Simulation summary

Formula; Space group; System; experiment; Theory; Remark; Result
monoclinic Ag2F5; C2/c, no. 15; -; -; DFT (r2SCAN); doubtful: it relaxed to a cell whose proportions differ from the given one's by over 8%; formation energy per atom -1.20 eV/atom
orthorhombic Fe14CoGe; Cmmm, no. 65; neutral Fe-site vacancy (VFe) (site 3 of 6), periodic cell with 32 atoms; -; DFT-PBEsol; -; "electronic density of states near the Fermi level (within about 0.4 eV) 1.001 states/eV per atom; degree of spin polarisation around EF -0.71 %; net μ_spin per cell 63.17 μB; maximum spin magnetic moment on a single atom 2.441 μB"
monoclinic LaScAl4; C2/m, no. 12; neutral Sc-site vacancy (VSc), vs. pure elements, 36 atoms/cell; -; hybrid DFT (HSE06); doubtful: it includes the strain energy of another functional's geometry; ΔEf 1.57 eV
tetragonal BaMn2Bi2; I4/mmm, no. 139; -; ordered moment 3.83 μB (ThCr2Si2-type, single crystal, for Mn, 4 K, single-crystal neutron diffraction); hybrid DFT (HSE06); not the ground state; "electronic density of states near the Fermi level (within about 0.2 eV) 0.307 states/eV per atom; degree of spin polarisation around EF -17.18 %; maximum spin magnetic moment on a single atom 4.511 μB"
cubic NaRaIrH6; F-43m, no. 216; -; -; DFT (r2SCAN); doubtful; directional harmonic mean hole mass ⟨1/mh*⟩⁻¹ 5.534 m_e
cubic GaFe3N4; P-43m, no. 215; -; -; MACE-MPA-0 (machine-learned potential); -; formation energy per atom 0.01 eV/atom
rhombohedral MgSc2Au4Al; R-3m, no. 166; neutral Sc-site vacancy (VSc), periodic cell with 32 atoms; -; DFT-PBEsol; -; electronic density of states near the Fermi level (within about 0.4 eV) 0.462 states/eV per atom
CaLaCuGa; -; film with its surfaces parallel to the (110) planes, thickness ~10 Å, Sr replacing the outermost Ca atoms; -; DFT-PBEsol; -; electronic density of states near the Fermi level (within about 0.2 eV) 0.666 states/eV per atom
tetragonal Zr5RuFe4; P4/mmm, no. 123; (101) face, t_film = 12.4 Å; -; DFT-PBEsol; -; WF 3.90 eV
tetragonal InGa2Al2N5; I4mm, no. 107; neutral In-site vacancy (VIn), periodic cell with 50 atoms; -; vdW-DF2; -; "calculated widest band gap in the vicinity of the Fermi level 0.586 eV; calculated E_LUMO − E_HOMO 0.000 eV"
monoclinic Zr2Pt2Te2SSe5; Pm, no. 6; -; -; vdW-DF-cx; doubtful: it includes the strain energy of another functional's geometry; formation energy per atom -0.82 eV/atom
hexagonal calcium monophosphide (CaP); P-62m, no. 189; Te at the P position (TeP) (site 1 of 2), 1 of 18 replaced; -; DFT-PBEsol; doubtful; substitution energy E_sub 0.48 eV
CeTi2O6; P-31m; (11-20) surface, 5.1 Å film; bulk CeTi2O6 (C2/m): band gap 2.7 eV; HSE12; -; calculated minimum direct band gap 4.177 eV
tetragonal SrPtAs; I4_1md, no. 109; -; -; DFT-PBEsol; -; cell volume per atom 22.7 Å3/atom
triclinic Sr6Al3GaAs8; P1, no. 1; -; -; hybrid DFT (HSE06); -; cell volume per atom 27.0 Å3/atom
monoclinic BaTiS4; C2/c, no. 15; Zr at the Ti position (ZrTi), 1 of 8 replaced; -; DFT (LDA); doubtful: it includes the strain energy of another functional's geometry; substitution energy E_sub -0.41 eV